Simulation summary

1. B1 MgS: HSE06@PBE calculated band gap 3.84 eV
2. monoclinic TiSn2S6 (C2/m, monoclinic), sheet, 1 layer thick: r2SCAN calculated band gap 0.87 eV
3. (110) cubic Ni2CuZn surface (Fm-3m, cubic), 8.0 Å slab: PBEsol calculated band gap 0.00 eV
4. (11-20) trigonal In2GaAsSb2 surface (P3m1, trigonal), 4.4 Å slab: r2SCAN calculated band gap 1.44 eV
5. HfTiAs2Br2 (Pm), sheet, 1 layer: HSEsol calculated band gap 1.87 eV
6. LiNbO3-type MgSiO3: GW (G0W0@PBEsol) calculated band gap 8.20 eV; vs measured: MgSiO3 (enstatite, Pbca): band gap = 8.8 eV (300 K, normal-incidence specular reflectance)
7. tetragonal BaCu2As2 (I4/mmm, tetragonal): PBE calculated band gap 0.00 eV
8. Ba3HfO5 (I4/mcm): PBE+U calculated band gap 2.65 eV
9. (11-20) rhombohedral ordered MgS0.5Se0.5 surface (R3m, rhombohedral), 6.1 Å slab: HSE06@PBE calculated band gap 3.80 eV
10. alpha-Sb2Te3, sheet, layer count 2: LDA (remark: doubtful: the k-points may have missed a band edge, or a crossing of bands) calculated band gap 0.38 eV; vs measured: bulk Sb2Te3 (R-3m): band gap = 0.3 eV (300 K)
11. (110) rocksalt TaC surface (Fm-3m, cubic), 14.1 Å slab: r2SCAN+D3(BJ) calculated band gap 0.00 eV
12. (11-20) rhombohedral ordered Cd0.6Zn0.4S0.6Se0.4 surface (R3m, rhombohedral), 4.1 Å slab: PBEsol calculated band gap 2.17 eV
13. orthorhombic AsPV2O8 (Amm2, orthorhombic): HSEsol (remark: doubtful: the step to a band edge, which was taken from another method's bands, may not hold here) calculated band gap 2.81 eV
14. (100) orthorhombic RbAuO2 surface (Cmcm, orthorhombic), 4.7 Å slab: HSE06@PBE calculated band gap 3.42 eV
15. 2H-LaBr2, sheet, layer count 4: PBEsol calculated band gap 0.00 eV
16. (110) orthorhombic Ga2S3 surface (Imm2, orthorhombic), 13.7 Å slab: r2SCAN calculated band gap 2.81 eV; vs measured: bulk Ga2S3 (Cc): band gap = 3.2 eV
17. tausonite (SrTiO3): PBE+U calculated band gap 2.07 eV; vs measured: band gap = 3.3 eV (perovskite)
18. ilmenite-type LiNbO3 (R-3), (0001) surface, 9.4 Å film: optB88-vdW calculated band gap 3.99 eV; vs measured: bulk LiNbO3 (trigonal, R3c): band gap = 4.0 eV
19. Sn3SiS8 (C2/m): rVV10 calculated band gap 1.09 eV
20. monoclinic TaMoSe4 (Cm, monoclinic): rev-vdW-DF2 calculated band gap 0.00 eV
21. tetragonal ordered Si0.75Ge0.25 (P-4m2, tetragonal): HSE06 calculated band gap 0.93 eV
22. rock-salt TiN (Fm-3m), (001) surface, 6.4 Å film: PBE calculated band gap 0.00 eV; vs measured: bulk TiN (rock-salt (B1), Fm-3m): band gap = 0 eV (a metal, no gap)
23. monoclinic Ga5N2Sb2As (C2, monoclinic): PBEsol+D3(BJ) calculated band gap 0.00 eV
24. (100) orthorhombic TiTaSiGe surface (Pmn2_1, orthorhombic), 7.0 Å slab: revPBE calculated band gap 0.00 eV
25. (10-10) rhombohedral BaCP2 surface (R-3m, rhombohedral), 9.0 Å slab: HSE06@PBE calculated band gap 1.41 eV
26. 2H-GaS: HSE06@PBE calculated band gap 2.26 eV; vs measured: band gap = 2.5 eV
27. MoSiC2 (R3m): PBEsol calculated band gap 0.00 eV
28. monoclinic SnPtS4 (P2/m, monoclinic), sheet, 1 layer thick: GLLB-SC calculated band gap 2.09 eV
29. (10-11) hexagonal-diamond Ge surface, d_slab = 10.7 Å, hydrogen termination: WC calculated band gap 0.77 eV
30. α-SnO, sheet, layer count 3: PBE+rVV10L calculated band gap 0.48 eV; vs measured: SnO (P4/nmm): optical gap = 4.2 eV (nanostructure, 1 layer, electron energy-loss onset)
31. rhombohedral GeSe, sheet, 1 layer thick: HSE06 calculated band gap 3.03 eV; vs measured: GeSe (Pnma): band gap = 1.26 eV (nanostructure, 4 layers, diffuse reflectance)
32. (110) zincblende ScN surface (F-43m, cubic), 10.3 Å slab: PBEsol calculated band gap 1.60 eV; vs measured: bulk ScN (Fm-3m): band gap = 0.9 eV